mBJ predicts that Zn4Mg2Se4TeS [Cm] has a calculated bandgap energy of 2.23 eV.

GW (G0W0 from r2SCAN) predicts that CaO2 [C2/c] (-1.5% biaxial strain in the (001) plane) has a calculated bandgap energy of 6.25 eV.

evGW0@r2SCAN predicts that chalcopyrite silver indium telluride (ε$_{biax}$ = -0.8% in the (100) plane) has a calculated bandgap energy of 0.92 eV. In experiments on unstrained AgInTe2 (I-42d), the band gap is 0.96 eV.

DD-RSH-CAM predicts that cubic ZnLu$_2$O$_4$ [Fd$\bar{3}$m, #227] has a calculated bandgap energy of 5.90 eV.

HISS+SOC predicts that tetragonal Ca$_2$AuAg [P4/mmm, #123] has a calculated bandgap energy of 0.00 eV.

r2SCAN meta-GGA gives In2STe2 [I41md] a calculated bandgap energy of 1.50 eV.

r2SCAN+D3(BJ)-ATM+SOC predicts that trigonal ordered Sr$_{0.5}$Ca$_{0.5}$AuAl [P$\bar{3}$m1, #164] (lattice parameters set to SrCaAu$_2$Ga$_2$ values) has a calculated bandgap energy of 0.00 eV.

r2SCAN meta-GGA predicts that cubic MnCoNiAl [F$\bar{4}$3m, #216] has a calculated bandgap energy of 0.00 eV.

r2SCAN0 predicts that trigonal AsSeBr [P3m1, #156] has a calculated bandgap energy of 2.18 eV.

CAM-B3LYP gives tetragonal Hf$_2$N$_2$O [I4/mmm, #139] a calculated bandgap energy of 6.03 eV.

GW (G0W0 from HSE06) predicts that Al2Te3 [Cm] has a calculated bandgap energy of 1.78 eV. When Al2Te3 (hexagonal, P63mc) is measured, the band gap is 2.3 eV.

HSEsol gives monoclinic ordered Hf$_{0.75}$Zr$_{0.25}$Se$_2$ [C2/m, #12] a calculated bandgap energy of 0.56 eV.

HSE06 hybrid DFT gives anhydrite (calcium sulfate) [Cmcm, #63] (under uniaxial strain of -0.8% in the [100] direction) a calculated bandgap energy of 8.12 eV.

HSE06 hybrid DFT predicts that orthorhombic Tl$_3$H$_2$F [Immm, #71] (pressure: 1.5 GPa) has a calculated bandgap energy of 0.00 eV.

HSE06 hybrid DFT predicts that hexagonal ZnHf$_4$InC$_2$ [P$\bar{6}$m2, #187] (lattice parameters set to MgHf$_4$InC$_2$ values) has a calculated bandgap energy of 0.00 eV.

revM11 predicts that rhombohedral CaBi$_2$HfO$_6$ [R3, #146] (pressure: 6 GPa) has a calculated bandgap energy of 9.22 eV.

HSE06 hybrid DFT predicts that hexagonal calcium monophosphide (CaP) [P$\bar{6}$2m, #189] has a calculated bandgap energy of 1.02 eV.

r2SCAN+rVV10 predicts that tetragonal Rb$_2$MoF$_4$Br$_2$ [I4/mmm, #139] has a calculated bandgap energy of 0.88 eV.

SCAN+rVV10 predicts that tetragonal MgTaPt$_2$ [P4/mmm, #123] has a calculated bandgap energy of 0.00 eV.

DFT (PBEsol) gives monoclinic ordered Cd$_{0.25}$Zn$_{0.75}$S$_{0.75}$Te$_{0.25}$ [Cm, #8] (under uniaxial strain of -1.5% in the [100] direction) a calculated bandgap energy of 0.29 eV.

HSE06 hybrid DFT predicts that tetragonal Ba$_2$Sr$_4$ZrO$_8$ [I4/mmm, #139] has a calculated bandgap energy of 4.42 eV.

DD-r2SCANH predicts that monoclinic Sc$_2$AlN$_3$ [C2/m, #12] has a calculated bandgap energy of 1.52 eV.

HSE06 hybrid DFT predicts that RbLiZnO2 [P3m1] has a calculated bandgap energy of 3.24 eV.

HSE06 hybrid DFT gives Ga2Al2N3P [Cmm2] (+1% biaxial strain in the (001) plane) a calculated bandgap energy of 0.93 eV.